Computed values

Crystal	Space group	Case	experiment	Method	Remark	Result
Sc₆In₂O	Fm3̄m	-	-	HSE	doubtful: it includes the strain energy of another functional's geometry	formation energy from the elements -0.98 eV/atom
Sc₂Ru₃Ni	R3̄m	-	-	PET-OMat-S (machine-learned potential)	without LO-TO splitting	ω_max(Γ) 308 cm-1
ZnCd2Se3	P3m1	-3% uniaxial strain along [0001]	-	HSE	-	volume per atom 26.7 Å³ per atom
HfTeS₄	C2/m	-	-	SevenNet-l3i5+D3(BJ) (machine-learned potential)	-	volume per atom 22.3 Å³ per atom
Ti2TaVC4	P2/m	-	-	PET-OMat-S (machine-learned potential)	-	wavenumber of the lowest-lying optical phonon at the Brillouin zone centre (negative if imaginary) 160.0 cm-1
Zr3Nb2WN6	P3m1	-	-	GGA-PBEsol	-	wavenumber of the lowest-lying optical phonon at the Brillouin zone centre (negative if imaginary) 60.77 cm-1; ρab (phonon-limited, 300 K) 58.88 uOhm cm; 300 K lattice-scattering resistivity along c 141.5 uOhm cm; electron-phonon coupling strength λ 0.544; electron mean free path λ (300 K) 2.890 nm
Li₅TlO₄	P2/m	-	Li5TlO4 (P42/nmc): volume 10.34 Å³/atom (diffraction)	TPSS	-	volume per atom 9.9 Å³ per atom
ordered AuBr₀.₅I₀.₅	P4₂cm	-	-	G0W0+BSE	-	RI at 589 nm (incl. excitons) 2.683
platinum ditelluride (PtTe₂)	Pa3̄	-	-	PET-OMAD-S (machine-learned potential)	-	bulk modulus 97 GPa
Sc₂RuNi	P4/mmm	under 5 GPa pressure	-	r2SCAN+rVV10	doubtful	average Fermi velocity 4.193 10⁵ m/s
AlBPSb	P3m1	(0001) in-plane biaxial strain of -1%	-	r2SCAN+D3(BJ)	-	volume per atom 18.9 Å³ per atom
Al₂SnSe	I4̄2d	(110) in-plane biaxial strain of +1%	-	GGA-PBEsol	-	volume per atom 27.0 Å³ per atom
Be2Pb2P3Sb	C2	on the lattice of Be2Sn2P3Sb	-	PBEsol+D3(BJ)	-	density of states within about 0.2 eV of the Fermi energy 0.073 states/eV per atom
Cs₂NaZnF₆	Fm3̄m	-	-	HSE	-	wavenumber of the lowest-lying optical phonon at the Brillouin zone centre (negative if imaginary) -243.6 cm-1
RhSi₂	Fm3̄m	-	-	GGA-PBEsol	-	wavenumber of the lowest-lying optical phonon at the Brillouin zone centre (negative if imaginary) 275.3 cm-1; electron mean free path λ (300 K) 5.694 nm
MgCu₂GeSe₄	I4̄2m	-	-	GW (G0W0 from r2SCAN)	-	theoretical E_gap 0.79 eV
hafnium digermanide (HfGe₂)	Cmcm	-	-	vdW-DF3-opt1	-	density of states within about 0.2 eV of the Fermi energy 0.260 states/eV per atom
wurtzite beryllium sulfide	-	(112̄0) in-plane biaxial strain of +1.5%, no out-of-plane cell relaxation	-	HSE06+BSE	-	RI at 589 nm (incl. excitons) 2.483
Sr2CaInC	P4/mmm	-	-	HSE	-	theoretical E_gap 0.00 eV
KSc₂FeO₆	R3̄	using the KLa₂FeO₆ cell parameters	-	TPSSh	-	theoretical E_gap 1.27 eV
Hf₃SnO₈	I4̄2m	-	Hf3SnO8 (alloy, Pbcn): static permittivity 13 (dielectric measurement)	r²SCAN	-	total (electronic + ionic) dielectric constant 92.9
TaAgAl	Imma	-	-	HSEsol	-	theoretical E_gap 0.00 eV
PtNi₂Co₃	P4/mmm	-	-	EAM (force field)	-	volume per atom 11.6 Å³ per atom
V₂MoO₈	Cmm2	[100] axis strained uniaxially by +1%	unstrained V2MoO8 (Cmm2): volume 13.18 Å³/atom (diffraction)	r²SCAN	-	volume per atom 13.1 Å³ per atom